BiBO3 (space group Cc)
functional: HSE06
theoretical lowest direct bandgap: 4.83 eV

CsCu$_{3}$S$_{3}$ (space group Pm$\bar{3}$n, no. 223)
functional: r2SCAN
lowest plasma energy ħω_p over all polarisations: 2.66 eV
intermediate principal plasma energy normalized to the largest: 1
total solar absorptance of a smooth, flat surface: 61 %
T$_{vis}$ (daylight, 10 nm thick film): 88 %
−ε′/ε″ (633 nm): 0.00
optical reflectance for 633 nm light: 9 %

TiTaPt$_{4}$Zn$_{2}$ (space group P4/mmm, no. 123)
functional: Meep, on r²SCAN
image contrast of the mask's dense lines: 94.1 %
mask ΔBF between two pitches: 7.5 nm

Sb$_{2}$O$_{3}$F$_{3}$ (space group R32, no. 155)
functional: r2SCAN
reflectance difference between polarizations at 555 nm: 9 points

NaLaCd2Te2S2 (space group R-3m), (01-12) surface
functional: r²SCAN+rVV10
surface formation energy: 0.46 J/m^2

Nb$_{2}$MoGa (space group P4$_{2}$/mmc, no. 131), spin-orbit: if heavy
functional: isotropic Eliashberg theory in r²SCAN
superconducting transition temperature from isotropic Eliashberg theory: 12.3 K

NaCaIn$_{4}$N$_{4}$ (space group P2/m, no. 10)
functional: r²SCAN+rVV10
bulk modulus K: 93 GPa

VCoSi (space group F$\bar{4}$3m, no. 216)
functional: HSE06
theoretical energy band gap: 1.52 eV

V$_{2}$WO$_{8}$ (space group P2$_{1}$2$_{1}$2$_{1}$, no. 19), temperature: 150
functional: Boltzmann equation in r²SCAN+U
average lattice thermal conductivity at 150 K from the Boltzmann transport equation with r2SCAN+U: 1.66 W/m·K
r2SCAN+U BTE phonon thermal conductivity κ$_{ph}$ in the direction of poorest heat conduction at 150 K: 1.41 W/m·K
ratio of maximum to minimum directional lattice thermal conductivity at 150 K from the Boltzmann transport equation with r2SCAN+U: 1.27
mean relative phonon linewidth at 150 K (BTE, r2SCAN+U): 3.39 %
relative contribution of phonon coherences to the lattice thermal conductivity at 150 K (BTE, r2SCAN+U): 35.87 %

Ba$_{2}$Au$_{3}$Ga$_{5}$ (space group Ibam, no. 72)
functional: r2SCAN
net magnetic moment μ: 0.00 Bohr magnetons per atom

dibismuth tetroxide (space group C2/c, no. 15), (111)-oriented surface
functional: r²SCAN+rVV10
remark: may be polar
surface formation energy: 1.11 J/m^2

GaGeP (space group P3m1, no. 156)
functional: r2SCAN
V/N: 21.1 A^3/atom

LiBa2C3F (space group P4/mbm), (201) surface
functional: r2SCAN
surface formation energy: 0.70 J/m^2

Ba4RuO6 (space group R-3c)
functional: r2SCAN
net magnetic moment μ: 0.00 Bohr magnetons per atom

Li$_{6}$B$_{7}$C$_{5}$ (space group P$\bar{6}$2m, no. 189)
functional: PBEsol
net magnetic moment μ: 0.00 Bohr magnetons per atom

lanthanum tritelluride (space group Cmcm, no. 63)
functional: r²SCAN+rVV10
largest minus smallest principal plasma frequency: 6.55 eV

CdGa$_{2}$SiN$_{4}$ (space group R$\bar{3}$, no. 148)
functional: r2SCAN
density ρ: 4.06 g/cm3
E$_{coh}$: 4.22 eV per atom

beta-oxovanadium(V) phosphate
functional: HSE06
net magnetic moment μ: 0.00 Bohr magnetons per atom

K$_{2}$NiP$_{2}$ (space group Cmcm, no. 63)
functional: r2SCAN
formation enthalpy: -0.58 eV per atom

copper(II) sulphide (space group R$\bar{3}$m, no. 166)
functional: r2SCAN
net magnetic moment μ: 0.00 Bohr magnetons per atom

zinc aluminum sulfide (space group I$\bar{4}$, no. 82)
functional: r2SCAN
V/N: 20.9 A^3/atom
experiment: ZnAl2S4 (Fd-3m): volume = 17.88 Å³/atom (diffraction)

CoAsO$_{4}$ (space group Cmmm, no. 65)
functional: r2SCAN
shear modulus: 146 GPa
tensile modulus: 369 GPa

MnFe$_{2}$TiO$_{6}$ (space group Pna2$_{1}$, no. 33)
functional: r²SCAN+U
net magnetic moment μ: 0.00 Bohr magnetons per atom

Hf$_{3}$O (space group R$\bar{3}$c, no. 167)
functional: Meep, on r²SCAN
wire-grid extinction ratio (ER) at λ = 248 nm: 23.8 dB
optical transmission through the wire-grid polarizer (WGP) at 248 nm: 44 %

Be$_{2}$SnGeP$_{4}$ (space group I$\bar{4}$, no. 82)
functional: r2SCAN
V/N: 18.7 A^3/atom

W$_{3}$MoAl$_{4}$B$_{4}$ (space group Imm2, no. 44)
functional: r²SCAN, with independent particles
film extinction coefficient at 365 nm: 2.28
thin-film refractive index (n) at λ = 365 nm: 4.04

Gd$_{2}$Fe$_{3}$Ni$_{7}$ (space group C2/m, no. 12), (101)-oriented surface
functional: r2SCAN
surface formation energy: 1.96 J/m^2

ZnSb$_{2}$ (space group P2$_{1}$/c, no. 14)
functional: HSE06
net magnetic moment μ: 0.00 Bohr magnetons per atom

rhombohedral ScAlSe3 (space group R3m)
functional: r²SCAN+rVV10
V/N: 24.3 A^3/atom

ordered GeSe$_{0.5}$S$_{0.5}$ (space group R3m, no. 160)
functional: HSE06
theoretical lowest direct bandgap: 0.67 eV
theoretical SOC-corrected band gap: 0.67 eV
experiment: GeSe0.5S0.5 (alloy, Pnma): smallest direct gap = 1.38 eV (polarised absorption and photoreflectance), band gap = 1.28 eV (optical absorption)

Na$_{3}$LaTa$_{4}$O$_{12}$ (space group Im$\bar{3}$, no. 204)
functional: a learned potential, on a structure that the potential relaxed and DFT didn't
volume after relaxation with a machine-learning interatomic potential instead of DFT: 12.04 A^3/atom
formation energy from a machine-learning potential on its own relaxed structure without DFT relaxation: -2.993 eV per atom
ML-potential decomposition energy (negative if stable, structure relaxed by the potential and not by DFT): 25 meV/atom

tungsten silicide (space group Cccm, no. 66)
functional: Boltzmann transport at a constant relaxation time (r²SCAN's bands fitted to HSE06's, with spin-orbit coupling)
Fermi surface complexity factor at 600 K for a hole concentration of 10²⁰ cm⁻³: 1.5